Sr2Ni2As2N in C2/m, no. 12 | r2SCAN | a-axis lattice constant: 11.60 Å | b: 3.970 Å | lattice constant c: 7.050 Å
InB4P3Sb2 in Cm | LDA | calculated band gap: 0.00 eV
Pd5Sn in C2/m, no. 12, (110) slab, 10.8 Å thin film | HSE06 (remark: doubtful: it includes the strain energy of another functional's geometry) | surface energy per unit area: 1.44 J m⁻²
ScGaN2 in Cm, no. 8 | r²SCAN-L | calculated widest DOS gap near the Fermi level E_F: 2.037 eV | calculated HOMO-LUMO gap: 2.037 eV
Sc3In3Ga2N8 in P2/m, neutral In vacancy (site 2 of 2), 32-atom cell | PBEsol+SOC (remark: doubtful) | M_tot per cell: 0.964 μB
MoTe2 in P-6m2, sheet, 1 layer | r²SCAN+rVV10 | m_e*: 0.52 m0
α-PbO2-type GeO2 | PBEsol | V/N: 9.2 Å3/atom; vs observed: GeO2 (P42/mnm): volume 9.20 Å³/atom (diffraction)
Zr5BN4 in I4/m | r2SCAN | calculated band gap: 0.00 eV
BaGeP2 in I-42d, no. 122, (110) slab, 15.2 Å thin film | r²SCAN+SOC (remark: doubtful: it includes the strain energy of another functional's geometry) | surface energy per unit area: 0.49 J m⁻²
kutnohorite CaMnC2O6, Fe at the Mn position, site fraction 1/4 | PBEsol (remark: doubtful: two programs disagree under PBEsol) | energy of substitution: 1.31 eV
Hf2Mo3Ge4 in P21/c, (010) surface, 10.2 Å film | r2SCAN | average nearest-neighbour interatomic distance: 2.573 Å | separation of the film's two opposite outermost atomic planes: 8.801 Å | minimum interatomic distance: 2.427 Å
Ti2GaC in R-3m, (11-20) surface, 7.6 Å film | MS1 (remark: doubtful: it includes the strain energy of another functional's geometry) | surface energy per unit area: 2.55 J m⁻²
Sc2IrPd3Si4 in C222, Ni substituting for Pd (4-fold site), 1 in 9 | HSE06 | energy of substitution: 0.14 eV
Hf3Sn2S7Se3 in P3m1, Sb substituting for Se (site 3 of 3), 1 in 9 | r²SCAN+rVV10 | calculated HOMO-LUMO gap: 0.000 eV
CoNiGe2 in Pmn21, no. 31, (010) slab, 5.3 Å thin film | AM05 | DOS within ~0.2 eV of E_F: 1.010 states/eV per atom
cubic GaN, Cd at the Ga position, site fraction 1/16 | r2SCAN | energy of substitution: 3.93 eV
Sr6Te4SSe in C2/m, no. 12 | HSE12s | calculated band gap: 2.45 eV
CaLa2HfO6 in P21/c, no. 14, (010) slab, 9.0 Å thin film | HISS+SOC | ionization potential: 6.72 eV
SrAlNbO5 in C2/c, Zn substituting for Al, 1 in 4 | PBEsol | M_tot per cell: 1 μB | largest local spin magnetic moment μ_spin: 0.159 μB
HfZr2Ti5N8 in R3m, no. 160 | r2SCAN | a-axis lattice constant: 3.093 Å | lattice constant c: 60.34 Å
Cd4AsSe2I in I-42m, no. 121, Cl at the Se position, site fraction 1/8 | PBEsol | energy of substitution: 0.28 eV
CaSc2Zn9 in C2/m, no. 12, (100) slab, 8.5 Å thin film | SG4 | DOS within ~0.2 eV of E_F: 0.683 states/eV per atom
Ba5SeS3Te in Imm2, no. 44 | MACE-MPA-0 (machine-learned potential) | polycrystalline shear wave velocity: 2.267 km/s | Debye temperature Θ_D from the average sound velocity: 226.2 K
Y3CuAl3Ge2 in P31m, neutral Al vacancy, 27-atom cell, from the pure elements | LDA (remark: doubtful: it includes the strain energy of another functional's geometry) | energy of formation: 1.79 eV
Hf3RhPd2Al3 in P-62m, no. 189, (10-10) slab, 12.4 Å thin film | mBEEF | calculated band gap: 0.00 eV
LiCuAl2Se4 in I-42m, neutral Cu vacancy, 32-atom cell | LDA | calculated widest DOS gap near the Fermi level E_F: 1.523 eV | calculated HOMO-LUMO gap: 0.000 eV
Au4Ag7Sb in C2/m, (110) surface, 11.2 Å film | LDA | DOS within ~0.2 eV of E_F: 0.262 states/eV per atom
Zn2ZrSn3O10 in Cm, no. 8 | HSE06 | V/N: 13.2 Å3/atom
double perovskite Sr2CoNbO6 in Fm-3m, no. 225, Cl at the O position, site fraction 1/24 | r²SCAN+rVV10 | M_tot per cell: 15 μB | largest local spin magnetic moment μ_spin: 2.962 μB
CaSn2Sb in P4/mmm, no. 123, neutral missing Sn atom, periodic cell with 32 atoms | r²SCAN+SOC | DOS within ~0.4 eV of E_F: 0.467 states/eV per atom
1T-VSe2 in P-3m1, no. 164, Sb at the vanadium position, site fraction 1/9 | rVV10 | a-axis lattice constant: 3.502 Å | lattice constant c: 6.081 Å | mean dopant–neighbour distance over the 6 closest atoms: 2.699 Å | lattice volume change on a per-atom basis: 3.296 %
BaMoSbO6 in P312, no. 149, neutral O self-interstitial, periodic cell with 27 atoms | rVV10 | DOS within ~0.4 eV of E_F: 0.108 states/eV per atom